DFT results

DFT (PBE) gives trigonal AuCuSn2 in P-3m1 (uniaxial [1-100] strain of -4.5%) a theoretical Eg of 0.00 eV.
When InTe (tetragonal TlSe-type, I4/mcm) is measured, the band gap is 0.4 eV (77 K, scanning tunnelling spectroscopy). GW (G0W0 from PBEsol) gives InTe in P-6m2 a theoretical Eg of 0.68 eV.
HSE06@PBE gives BeBr2 in Ibam (-3% uniaxial strain along [001]) a theoretical Eg of 6.53 eV.
hybrid DFT (HSE06) gives cubic O4SiTi in F-43m a theoretical Eg of 5.65 eV.
In the lab, CSi (4H, P63mc) shows a band gap of 3.2 eV (scanning tunnelling spectroscopy). HSE06@PBE predicts that 14H-CSi in P3m1 has a theoretical Eg of 2.74 eV.
WC predicts that cubic Cd2Nb2O7 in Fd-3m has a theoretical Eg of 1.98 eV.
GW (G0W0 from LDA) predicts that cubic CsLi2Sb in Fm-3m has a theoretical Eg of 1.25 eV.
HSE06@PBE gives monoclinic GeO6Zr2 in C2 (uniaxial [001] strain of +0.5%) a theoretical Eg of 6.16 eV.